DFT results

Within HSE12+SOC, tetragonal intermetallic Y2ZnAl (110) (space group P4/mmm, tetragonal) (film thickness 10.0 Å) (remark: doubtful: it includes the strain energy of another functional's geometry) is found to have a surface energy γ of 1.2 J/m². tetragonal intermetallic RhPt2Zn (space group I4/mmm, tetragonal) was studied in optPBE-vdW (remark: doubtful: it includes the strain energy of another functional's geometry), where its ΔH_f equals -0.2 eV/atom. Pt3TeS4Se (space group R3) was studied in rVV10, where its electronic DOS in a window of about ±0.2 eV centered on the Fermi energy equals 0.109 states/eV per atom, its G_Hill equals 32.47 GPa, its Young's modulus (Voigt–Reuss–Hill average) equals 80.62 GPa, its elastic constant C11 equals 170.6 GPa, its elastic constant C12 equals 53.80 GPa and its elastic constant C13 equals 32.39 GPa. Within SevenNet-0+D3(BJ) (machine-learned potential), tetragonal barium lead oxide (Ba3Pb5O8) (space group I4mm, tetragonal) is found to have a ΔH_f of -1.7 eV/atom. P substituting for O (4-fold site) in fergusonite LuNbO4 (space group C2/c) (6.25% P) was studied in HSE06 hybrid DFT, where its unit-cell parameter a equals 7.243 angstrom, its b equals 11.17 angstrom, its cell length c equals 5.134 angstrom, its mean separation between the doped site and its nearest neighbour (NN) equals 2.415 angstrom and its relative change in volume per atom equals 7.386 %. Within PET-OMat-S (machine-learned potential), hexagonal intermetallic Mn3Sn (space group P63/mmc, hexagonal) is found to have a cell volume per atom of 13 Å^3/atom. Ho2PdZn (space group P4/mmm) was studied in SevenNet-l3i5 (machine-learned potential), where its ΔH_f equals -0.7 eV/atom. Within r2SCAN meta-GGA, triclinic LiC2HO2 (space group P-1, triclinic) is found to have a cell volume per atom of 10 Å^3/atom. In the lab, it shows a volume of 9.79 Å³/atom (120 K, diffraction). Within HSE06 hybrid DFT, F substituting for N in pyrite-type PdN2 (space group Pa-3) (1 in 32) (remark: doubtful: it includes the strain energy of another functional's geometry) is found to have a substitution energy E_sub of -0.1 eV. Neutral vanadium on the iridium site (next to 11 Ir and 1 V) in tetragonal intermetallic VIr8 (space group I4/mmm, tetragonal) (V-rich environment, 27 atoms per supercell) was studied in r2SCAN meta-GGA, where its formation enthalpy equals -1.4 eV. Neutral nickel on the silicon site in Mg2Ni3Si Laves phase (24 atoms/cell) was studied in GGA-PBEsol, where its electronic DOS in a window of about ±0.4 eV centered on the Fermi energy equals 0.625 states/eV per atom. Within HISS, a substitutional hafnium impurity at the titanium site in cubic intermetallic TiNi7 (space group Fm-3m, cubic) (1 out of 4) (remark: doubtful: the cells may be in different spin or electronic states, so their differences needn't come from the stated change) is found to have an electronic DOS in a window of about ±0.4 eV centered on the Fermi energy of 0.210 states/eV per atom, a spin polarization ratio near the Fermi energy of -25.35 % and a M_tot per cell of 13.82 μ_B. monoclinic yttrium rhodium nickel boride (YRh2NiB) (space group P2/m, monoclinic) was studied in HSE12, where its electronic DOS in a window of about ±0.4 eV centered on the Fermi energy equals 0.066 states/eV per atom. tetragonal intermetallic TiAu4 (100) (space group I4/m, tetragonal) (film thickness 6.5 Å) was studied in r2SCAN meta-GGA, where its nearest-neighbor distance averaged over all atoms equals 2.746 angstrom, its geometric slab thickness excluding atomic radii equals 5.587 angstrom and its shortest nearest-neighbor distance equals 2.729 angstrom. Within GGA-PBEsol, rhombohedral intermetallic Nb8CuNi3Al12 (space group R-3m, rhombohedral) is found to have an electronic DOS in a window of about ±0.4 eV centered on the Fermi energy of 0.572 states/eV per atom and a Nb2CuAl3–Nb2NiAl3 mixing energy (R-3m endmembers as reference) of 0.698 meV atom⁻¹. Within PET-OMat-S+D3(BJ) (machine-learned potential), a neutral sulfur vacancy (next to 3 Cd and 1 Hg) in trigonal beryllium cadmium mercury sulfide (BeCdHgS3) (space group P3m1, trigonal) (24-atom supercell, referenced to the pure elements) is found to have a formation enthalpy of 1.5 eV. Cd substituting for Si in beta-MoSi2 (space group P6222) (1 in 18) was studied in DFT-LDA (remark: doubtful: it includes the strain energy of another functional's geometry), where its substitution energy E_sub equals 2.1 eV. The (10-10) surface plane of hexagonal iridium boride (Ir2B3) (space group P63/mmc, hexagonal) (film thickness 5.4 Å) was studied in HSE06 hybrid DFT, where its calculated band gap equals 0.0 eV. rhombohedral CuAg3Ge4P4S4 (space group R3m, rhombohedral) was studied in SCAN+rVV10, where its electronic DOS in a window of about ±0.4 eV centered on the Fermi energy equals 0.102 states/eV per atom. The (100) surface plane of orthorhombic magnesium mercury telluride (MgHg2Te3) (space group Imm2, orthorhombic) (film thickness 9.2 Å) was studied in HSEsol, where its ionization energy equals 5.7 eV. Neutral germanium on the tellurium site (site 2 of 3) in trigonal SnGeSeTe (space group P3m1, trigonal) (48-atom supercell, referenced to the pure elements) was studied in PET-MAD-S 1.6 (machine-learned potential), where its formation enthalpy equals 1.4 eV. Within GGA-PBEsol, hexagonal lithium niobium vanadium selenide (Li2NbVSe4) (space group P-6m2, hexagonal) is found to have a reciprocal of the direction-averaged inverse hole effective mass of 0.970 m_0, a G_Hill of 50.69 GPa, a Young's modulus (Voigt–Reuss–Hill average) of 123.2 GPa, an elastic constant C11 of 159.4 GPa and an elastic constant C12 of 41.37 GPa. Within SOGGA, tetragonal Mg4HfZrFe2Rh8 (space group I4/mmm, tetragonal) is found to have a net magnetic moment μ of 0.5 Bohr magnetons per atom. Within r2SCAN meta-GGA, a neutral cobalt vacancy in trigonal cobalt platinum fluoride (CoPtF6) (space group P-31c, trigonal) (48 atoms/cell) is found to have an average outward relaxation of the first-neighbor shell around the defect of 0.081 angstrom and a largest atomic shift in the host crystal of 0.099 angstrom. Within DFT-LDA, Au substituting for Pt (site 2 of 2) in NbPt3 (space group Pmmn) (1 in 24) (remark: doubtful: it includes the strain energy of another functional's geometry) is found to have a substitution energy E_sub of 0.8 eV. A substitutional cadmium impurity at the molybdenum site in beta-Mn-type Mo3Al2C (1 out of 12) was studied in SCAN, where its electronic DOS in a window of about ±0.4 eV centered on the Fermi energy equals 0.557 states/eV per atom. Within TASK, monoclinic lanthanum lutetium nitride (LaLu5N6) (space group C2/m, monoclinic) is found to have a calculated band gap of 0.9 eV. monoclinic vanadium iron sulfide (VFe2S4) (space group Cm, monoclinic) was studied in r2SCAN meta-GGA (remark: doubtful: a missing or small moment may come from starting with too little spin, or none), where its electronic DOS in a window of about ±0.4 eV centered on the Fermi energy equals 0.543 states/eV per atom and its V3S4–Fe3S4 mixing energy (C2/m endmembers as reference) equals 44.72 meV atom⁻¹. The (11-20) surface plane of trigonal mercury zinc sulfide (HgZn2S3) (space group P3m1, trigonal) (film thickness 3.9 Å) was studied in DFT-LDA, where its ionization energy equals 6.0 eV. Within GGA-PBEsol, a (101)-oriented slab of intermetallic Ti3MoCo2 (approx. thickness: 9 Å, orientation: {310} (parent cubic basis), substitution: Ru for outermost Co) is found to have a nearest-neighbor distance averaged over all atoms of 2.484 angstrom, a z_max − z_min of the atomic positions of 7.303 angstrom and a distance from a substituent to the closest unsubstituted atom of the slab of 2.392 angstrom. Ru3Co5Si8 (space group R3) was studied in r2SCAN meta-GGA, where its electronic DOS in a window of about ±0.4 eV centered on the Fermi energy equals 0.301 states/eV per atom, its spin polarization ratio near the Fermi energy equals -31.15 % and its highest spin magnetic moment among all atomic sites equals 0.912 μ_B. The (11-20) surface plane of rhombohedral tantalum cobalt nickel silicide (TaCoNiSi3) (space group R3m, rhombohedral) (film thickness 3.9 Å) was studied in DFT-LDA, where its work function Φ equals 4.5 eV.